Calculated properties

Compound	Symmetry	Case	experiment	Method	Remark	Net moment [μB per atom]
CrPd₄Au₃	I4/mmm	-	-	GGA-PBEsol	-	0.42
Pb₂VMo₂Se₁₀	P3̄m1	-	-	rVV10	-	0.07
AlMnPd6	P4/mmm	-	-	DFT-LDA	-	0.49
Mn₂SbBi	R3̄m	-	-	r2SCAN meta-GGA	-	2.03
UIrSi	Pnma	-	-	LDA+SOC	-	0.17
WVS₂Se₂	P6̄m2	-	-	HSE06+D3(BJ)	-	0.17
MnTe (manganese(II) telluride)	P4/nmm	-	-	DFT-LDA	not the ground state	0.77
Fe₆InGe	P4/mmm	shear strain of +1.5% between the [110] and [001] directions	-	HSE06 hybrid DFT	doubtful: it relaxed to a cell whose proportions differ from the given one's by over 8%	2.22
PtCuF₄	C2/m	using the PtAgF₄ cell parameters	-	GGA-PBEsol	-	0.16
Fe3S4	R-3m	on the lattice of Bi3S4	Fe3S4 (Fd-3m): net moment = 0.534 μB/atom (at 5 K, from the saturation magnetisation, on a powder of microcrystals)	rVV10+SOC	-	0.86
TiRhCoGa	F-43m	-	-	DFT-LDA	not the ground state	0.13
DyCuOSe	P4/nmm	-	-	r2SCAN meta-GGA	-	1.25